We ran PBE on CoNi3Si8 (space group C2/m) (+0.75% biaxial strain in the (010) plane) and found that its atomic volume is 13.3 Å^3/atom.
When alpha-Ga4GeO8 (space group C2/m) (at 6 GPa) is calculated with PET-MAD-S 1.6 (machine-learned potential), the atomic volume is 10.4 Å^3/atom. As measured, Ga4GeO8 (C2/m) at ambient pressure has a volume of 10.84 Å³/atom (diffraction).
We ran PET-OMat-S (machine-learned potential) on AgIn (space group R-3m, no. 166) and found that its atomic volume is 21.4 Å^3/atom.
When CNNbTa (space group P3m1, no. 156) is calculated with PBE, the atomic volume is 11.2 Å^3/atom.
We ran PBE on Pt2ZnSn (space group F-43m) and found that its atomic volume is 17.0 Å^3/atom.
When C5Nb2Ta3 (space group C2/m, no. 12) (-1% equibiaxial strain in (001)) is calculated with MACE-MPA-0 (machine-learned potential), the atomic volume is 11.2 Å^3/atom.
We ran PET-MAD-S 1.6 (machine-learned potential) on HfN (space group F-43m, no. 216) and found that its atomic volume is 14.7 Å^3/atom. In the lab, HfN (Fm-3m) shows a volume of 11.53 Å³/atom (diffraction).
When Al2N5Sc2Y (space group I4mm, no. 107) is calculated with PET-MAD-S 1.6 (machine-learned potential), the atomic volume is 11.2 Å^3/atom.
We ran PET-OMAD-S (machine-learned potential) on δ-Ga3Ni5 (uniaxially strained by +1% along [001]) and found that its atomic volume is 11.5 Å^3/atom. As measured, unstrained Ga3Ni5 (Cmmm) has a volume of 11.92 Å³/atom (diffraction).
We ran PET-MAD-S 1.6+D3(BJ) (machine-learned potential) on rock-salt SrS (space group Fm-3m) and found that its atomic volume is 27.2 Å^3/atom. As measured, SrS (Fm-3m) has a volume of 27.14 Å³/atom (diffraction).
When BiLi3S3 (space group R3c, no. 161) is calculated with MACE-MPA-0 (machine-learned potential), the atomic volume is 20.5 Å^3/atom.
We ran PBE on AgAlCl4 (space group P-42c, no. 112) and found that its atomic volume is 30.8 Å^3/atom.
When AlN3ScY (space group P3m1, no. 156) (uniaxially strained by +1.6% along [1-100]) is calculated with PBE, the atomic volume is 11.6 Å^3/atom.
We ran MACE-MPA-0 (machine-learned potential) on Ag12Sn3Sb (space group Pmm2) (-4.5% uniaxial strain along [100]) and found that its atomic volume is 19.4 Å^3/atom.
We ran PET-OMat-S (machine-learned potential) on AlAsGa3N2P (space group Cm, no. 8) and found that its atomic volume is 16.3 Å^3/atom.
When AgBr5Li4 (space group I4/mmm, no. 139) (at 2 GPa) is calculated with PET-MAD-S 1.6 (machine-learned potential), the atomic volume is 20.4 Å^3/atom.